DFT results

Q: What does DFT-PBEsol give for hexagonal LiO (space group P6_3/mmc) (+0.75% (0001) biaxial strain)?
A: The volume per atom is 8 Å3/atom.
In the lab, unstrained LiO (P63/mmc) shows a volume of 8.47 Å³/atom (diffraction).

Q: What does vdW-DF-cx give for monoclinic ordered Sn0.5Ge0.5Se (space group P2_1/m) (ordered Pm structure with 0% unlike-atom pairs) (remark: doubtful: it includes the strain energy of another functional's geometry)?
A: The E − E(Pmc21 ordering) is 7.149 meV per atom.

Task: estimate the DFT-PBEsol result for monoclinic SnCuSi2O6 (space group C2/c).
Answer: maximum spin magnetic moment on a single atom 0.606 Bohr magnetons

Task: estimate the PET-MAD-S 1.6 (machine-learned potential) result for cubic ordered Si0.5Sn0.5 (space group Fm-3m).
Answer: relative total energy (R3m phase taken as zero) 262.7 meV per atom

Q: What does PBE+D3(BJ) give for hexagonal ordered In0.5Ga0.5S0.5Se0.5 (space group P-6m2) ([0001] axis strained uniaxially by -3%)?
A: The volume per atom is 25 Å3/atom.

Task: estimate the DFT-PBEsol result for RuRhCo2 (space group P3m1).
Answer: E_form 0.1 eV/atom

Task: estimate the AM05 result for HfZrN2 (space group P-6m2).
Answer: DOS within ~0.2 eV of E_F 0.281 states/eV per atom

Task: estimate the revPBE result for an atomically thin sheet of SnSe (remark: without LO-TO splitting).
Answer: highest phonon wavenumber at q = 0 (without LO–TO splitting) 193 cm-1

Task: estimate the PET-OMat-S (machine-learned potential) result for cubic Co3O4 (space group Fd-3m) (-1.5% (001) biaxial strain).
Answer: volume per atom 10 Å3/atom
Experimentally, unstrained Co3O4 (Fd-3m) has a volume of 9.43 Å³/atom (301 K, diffraction).

Q: What does DFT (LDA) give for BaSrRu2O6 (space group Imm2) (-2% biaxial strain in the (001) plane)?
A: The spin polarisation near the Fermi level is 4.09 %, the maximum spin magnetic moment on a single atom is 0.368 Bohr magnetons and the mean biaxial stress (tension positive) is -6.487 GPa.

Q: What does DFT-PBEsol give for orthorhombic ordered TiGe0.5Si1.5 (space group C222)?
A: The DOS within ~0.4 eV of E_F is 0.362 states/eV per atom.

Q: What does DFT-PBE give for rhombohedral KSbN2O8 (space group R-3)?
A: The reciprocal of the direction-averaged inverse hole effective mass is 2.502 m_e.

Task: estimate the B3LYP result for cubic Ba3SnS4 (space group Pm-3m).
Answer: calculated direct band gap 2.091 eV

Q: What does DFT (r2SCAN) give for PtPdGeSi (space group Pmc21)?
A: The lattice parameter a is 3.592 Å, the unit cell dimension b is 6.137 Å, the unit-cell edge length c is 5.668 Å, the ρ_calc is 10.69 g/cm³, the ⟨d_NN⟩ is 2.460 Å and the min. Pt–1NN distance is 2.483 Å.

Q: What does DFT-PBE give for trigonal CaZn2P2 (space group P-3m1)?
A: The calculated electronic band gap is 0.8 eV.

Q: What does DFT-PBEsol give for an atomically thin sheet of ZnIn2S4 (-1.2% in-plane biaxial strain) (remark: doubtful)?
A: The work function φ is 4.4 eV.

Q: What does PBE0@PBE give for Bi2Sb2Se3Te3 (space group Pm) (+3% shear strain between [100] and [010])?
A: The calculated direct band gap is 0.679 eV.

Q: What does DFT (r2SCAN) give for AlBN2 (space group R3m) (+2% biaxial strain in the (0001) plane, other dimensions held)?
A: The electron effective mass is 0.42 m_e.

Q: What does PET-OMat-S (machine-learned potential) give for rhombohedral BiCrO3 (space group R32) ([0001] axis strained uniaxially by -3%) (remark: without LO-TO splitting)?
A: The highest phonon wavenumber at q = 0 (without LO–TO splitting) is 593 cm-1.

Task: estimate the DFT (r2SCAN) result for a sheet of ZrSSe (remark: doubtful).
Answer: ionization energy 6.2 eV

Q: What does PBE+D3(BJ) give for hexagonal ordered In0.5Ga0.5S (space group P6_3mc) (remark: without LO-TO splitting)?
A: The highest phonon wavenumber at q = 0 (without LO–TO splitting) is 329 cm-1.

Task: estimate the DFT-PBE result for Sr2NbSnO6 (space group P4/mmm) (at 12 GPa).
Answer: calculated electronic band gap 0.0 eV

Q: What does DFT (r2SCAN) give for trigonal Ba3ZrTi2O9 (space group P-3m1)?
A: The compression modulus is 174 GPa.

Q: What does DFT-PBEsol give for tetragonal LaCuOSe (space group P4/nmm) ([100] axis strained uniaxially by +2%)?
A: The volume per atom is 18 Å3/atom.
Experimentally, unstrained LaCuOSe (P4/nmm) has a volume of 18.19 Å³/atom (diffraction).